Computed values

With r2SCAN, we obtain for Be2Pb2SSe3 (space group P3m1) a calculated band gap of 0.38 eV. Calculations on tetragonal CHN (external pressure of 1 GPa) with LDA yield a volume of 9.9 Å³/atom. Calculations on hexagonal LiO (space group P63/mmc) (+0.75% uniaxial strain along [1-100]) with HSE06 yield a lattice constant a of 3.135 Å, a lattice constant c of 7.609 Å, a density of 2.365 g/cm³, a mean distance to the nearest neighbour of 1.774 Å, a shortest distance from Li to its first shell of neighbours of 1.954 Å and a longest distance from Li to its first shell of neighbours of 2.156 Å. As measured, unstrained LiO (P63/mmc) has a density of 2.31 g/cm³. As measured, unstrained LiO (P63/mmc) has a = 3.164, c = 7.724 Å (diffraction). Calculations on ordered Sc₀.₇₅In₀.₂₅N (space group C2/c, no. 15) (biaxially strained by +3% in the (001) plane) with r2SCAN yield a calculated band gap of 1.25 eV. With r²SCAN+rVV10, we obtain for FePTe₄ (space group C2/m, no. 12) a density of states within about 0.2 eV of the Fermi level of 0.524 states/eV per atom. With HSE06, we obtain for Sb₄Te₃ (space group R3̄m, no. 166) ([112̄0]–[0001] shear strain: +5.4%) an energy relative to the unstrained cell of 7.688 meV/atom and a shear stress of 1.371 GPa. With PBEsol, we obtain for MgAg2SiS2Se2 (space group C2) (remark: doubtful) a hole mass (harmonic mean over directions) of 0.900 m_e. Calculations on Co2Ag2CuRu (space group C2/m) with r2SCAN yield a volume of 14.0 Å³/atom. Calculations on PbH₄O₂Br₂ (space group C2/m, no. 12) with HSE06 yield a calculated smallest direct gap of 4.717 eV. With PBEsol, we obtain for CrB-type tungsten monoboride (biaxially strained by +1.2% in the (001) plane) a volume of 10.4 Å³/atom. In the lab, unstrained WB (I41/amd) shows a volume of 10.27 Å³/atom (diffraction). Calculations on Co5AlCu (space group I4mm) (+1.6% biaxial strain in the (001) plane, other dimensions held) with PBEsol yield a density of states within about 0.2 eV of the Fermi level of 1.126 states/eV per atom, a spin polarisation near the Fermi level of -63.60 %, a largest spin moment on one atom of 1.738 μB, an energy relative to the unstrained cell of 7.116 meV/atom and a mean in-plane stress, positive in tension of 6.125 GPa. Calculations on ZnAl₂SnN₄ (space group Pm, no. 6) with HSE06 yield a calculated band gap of 2.17 eV. With PET-OMat-S (machine-learned potential), we obtain for GaBSb₂ (space group R3m, no. 160) a bulk modulus of 62 GPa. With HSE06, we obtain for V6NiBi2 (space group P-62m) a formation energy of 0.24 eV/atom. Calculations on spinel cadmium gallate (space group Fd3̄m, no. 227) (external pressure of 4 GPa) with GLLB-SC yield a calculated smallest direct gap of 3.824 eV. In experiments on CdGa2O4 (Fd-3m) at ambient pressure, the band gap is 3.5 eV (powder, diffuse reflectance). With LDA, we obtain for Bi₂Se₂Te (space group R3m, no. 160) a bulk modulus of 45 GPa. Calculations on Fe5CoNi2 (space group I4/mmm) with MACE-MPA-0 (machine-learned potential) yield a formation energy of 0.03 eV/atom. With vdW-DF3-opt1, we obtain for Sr₂MgSn₃ (space group Cm, no. 8) a density of states within about 0.2 eV of the Fermi level of 0.263 states/eV per atom. With HSE06, we obtain for Ti₂Fe₂Ir₂SnAl (space group P4̄m2, no. 115) (uniaxial ε_[110] = -3%, ε⊥ = 0) a density of states within about 0.2 eV of the Fermi level of 0.111 states/eV per atom, a spin polarisation near the Fermi level of 94.17 %, a largest spin moment on one atom of 1.031 μB, an energy relative to the unstrained cell of 15.48 meV/atom and a uniaxial stress, positive in tension of -12.31 GPa. With LDA, we obtain for W3VSe8 (space group P-6m2) a density of states within about 0.4 eV of the Fermi level of 0.239 states/eV per atom, a spin polarisation near the Fermi level of -6.71 % and a largest spin moment on one atom of 0.675 μB. Calculations on LiSbS2 (space group Pnma) (at 3 GPa) with GW (G0W0@PBEsol) yield a calculated band gap of 2.52 eV. Calculations on NbTiPt₂S₈ (space group C2/m, no. 12) with rVV10 yield a formation energy of -0.87 eV/atom. With optB86b-vdW, we obtain for Fe₅Ir (space group Amm2, no. 38) ([100]–[001] shear strain: +0.75%) (remark: doubtful) a largest spin moment on one atom of 0.000 μB. Calculations on Ta₂CrZn (space group P4/mmm, no. 123) with r2SCAN yield an elastic constant C13 of 154.2 GPa, an elastic constant C33 of 249.0 GPa, an elastic constant C44 of 70.42 GPa, a Poisson's ratio (Hill average) of 0.333, a longitudinal speed of sound in a polycrystal of 4.781 km/s and a transverse speed of sound in a polycrystal of 2.395 km/s.